Zn2SnSeSCl4 (space group Pmm2) by r2SCAN+rVV10 => volume per atom 25.2 Å3/atom
Cu3CoAl2O6 (space group C2/m), (100) surface, no spin by r²SCAN => specific surface energy 1.19 J m⁻²
B6TeO12 (space group P6) by HSE06 => theoretical direct band gap 5.77 eV, theoretical band-gap energy (incl. SOC) 5.70 eV, mass density 4.07 g/cm^3, decomposition energy (negative if stable) 111 meV/atom
LiBe2GaO4 (space group I-42m) by r2SCAN, of the electrons alone, at long wavelengths => refractive index anisotropy (Δn) 0.043, index of refraction 1.772
Ga2SbAs (space group Pmn21) by r2SCAN+rVV10 => E_f -0.28 eV per atom
InGaP2 (space group P3m1) by r²SCAN => mass density 4.45 g/cm^3, decomposition energy (negative if stable) 49 meV/atom, cohesive energy 3.40 eV per atom
TiNb3Te3I5 (space group Cm) by r2SCAN+rVV10 => bulk modulus K 44 GPa
BiAsSe2S (space group R3m), (11-20) surface by r2SCAN+rVV10 => specific surface energy 0.42 J m⁻²
FeCo2Ni3Pt3 (space group Imm2), (100) surface by r²SCAN => specific surface energy 2.19 J m⁻²
Cu4ZrSe4 (space group P-43m), temperature: 300, bands: hse06, doping: 19 by Boltzmann transport at a constant relaxation time (r2SCAN's bands fitted to HSE06's, with spin-orbit coupling) => S (n_e = 10¹⁹ cm⁻³, T = 300 K, constant τ) -421 uV/K, electron conductivity effective mass at 300 K and a carrier concentration of 10¹⁹ cm⁻³ 1.35 m0, complexity factor at 300 K under 10¹⁹ cm⁻³ electron doping 2.8, peak thermoelectric power factor (PF) for electrons at 300 K with a constant relaxation time of 10 fs 16.8 μW/(cm K²), maximum n-type power factor along the best axis at 300 K (τ = 10 fs) 16.8 μW/(cm K²), thermoelectric power factor (PF) anisotropy ratio, best/worst axis, with electron doping optimized for the best axis (T = 300 K) 1.0
Ca2LaNdO4(103) (space group Imma) by r²SCAN => specific surface energy 0.98 J m⁻²
Na2MgSi (space group F-43m) by Boltzmann equation in r2SCAN+rVV10 => Wigner coherence term as a fraction of the total lattice thermal conductivity at 300 K (r2SCAN, Boltzmann transport) 13.18 %, ratio of largest to smallest principal lattice thermal conductivity at 300 K from the phonon Boltzmann equation at the r²SCAN level 1.00, smallest principal value of the lattice thermal conductivity tensor at 300 K from the Boltzmann transport equation with r²SCAN 1.94 W/(m K), average frequency-normalised phonon linewidth at 300 K (Boltzmann transport, r2SCAN) 4.00 %, orientation-averaged phonon thermal conductivity at 300 K from r²SCAN Boltzmann transport calculations 1.94 W/(m K)
Ti2Ta6O11 (space group P-3m1) by r2SCAN+U => E_f -2.67 eV per atom
Sc12Hf4N15 (space group Im-3m) by r²SCAN => E_f -2.11 eV per atom
Cs2NaSb (space group R3m) by r2SCAN+rVV10 => mass density 3.92 g/cm^3, cohesive energy 1.93 eV per atom
Sc3InO6 (space group Ia-3), wavelength: 193, thickness: 1200, diameter: 40, bias: 3, gap: HSE06, bands: semilocal by a photodiode's simulation (drift-diffusion, with HSE06's gap and AMSET on r2SCAN's bands) => photodetector bandwidth 16.53 GHz, quantum efficiency at a wavelength of 193 nm 100 %, η × f_3dB 16.53 GHz, saturation current density J_sat 2820.8 A/cm²
Ca9Hg11O20 (space group P-1) by r2SCAN0 => theoretical VBM–CBM gap 4.86 eV
Nb2ON2F (space group Cmmm), wavelength: 633, thickness: 10 by PBEsol => minimum plasma energy over polarizations 3.57 eV, principal plasma energy ratio ħω_p,mid/ħω_p,max 0.97, spectral width of the transparent region above the lowest plasmon frequency 0.00 eV, reflectivity R(λ = 633 nm) 16 %, −ε_1/ε_2 at 633 nm 0.00, color coordinate L* 50
BeAl2Se4 (space group P-42m) by r2SCAN+rVV10 => net magnetization 0.00 μ_B/atom
perovskite CaSnO3 by HSE06 => volume per atom 12.3 Å3/atom [observed: volume = 12.42 Å³/atom (diffraction)]
Ca4Y2Pb2CO (space group P4/mmm), gap: HSE06, wavelength: 365, period: 100, width: 30, height: 150 by r2SCAN, with independent particles => real part of the film's complex refractive index at 365 nm 3.07, film extinction coefficient at 365 nm 2.27
Cs4Pd (space group Cmcm) by r2SCAN+rVV10 => volume per atom 77.5 Å3/atom
Sn2TeBr2 (space group R-3m) by r2SCAN+rVV10 => net magnetization 0.00 μ_B/atom
CoTiN2 (space group I-42d) by r²SCAN => largest site-resolved magnetic moment 2.02 Bohr magnetons, saturation magnetisation μ_0M_s 0.00 T, energy advantage of parallel spin alignment over the best alternative arrangement -210 meV per magnetic atom
W6O15N (space group Cm) by r²SCAN => mass density 7.67 g/cm^3, decomposition energy (negative if stable) 31 meV/atom, cohesive energy 6.48 eV per atom, DOS at the Fermi level 0.25 per eV per atom
BaTi5N6 (space group P4/nmm) by r²SCAN => theoretical VBM–CBM gap 0.00 eV
Mg3B4O (space group R3m) by r²SCAN => net magnetization 0.00 μ_B/atom
SiB (space group P63/mmc) by r²SCAN => mass density 3.14 g/cm^3, decomposition energy (negative if stable) 771 meV/atom, cohesive energy 4.69 eV per atom, DOS at the Fermi level 0.29 per eV per atom
Co4Sn3Ge3Te6(10-11) (space group R-3), non-spin-polarized by r²SCAN => workfunction 4.55 eV
Ti3TaO8 (space group P-4m2), double counting: following, bands: r2scan, kelvin: 600, wavelength: 633 by r2SCAN+DMFT at 600 K with no U on the anions, paramagnetic, from the conductivity under 0.5 eV => plasma energy ħω_p from σ_1(ω) below 0.5 eV in dynamical mean-field theory 2.22 eV
BaCaMg4Bi4 (space group P-3m1) by HSE06 => theoretical direct band gap 1.07 eV
L10 PdZn (space group P4/mmm) by r²SCAN => shear modulus of elasticity 61 GPa, modulus of elasticity in tension 162 GPa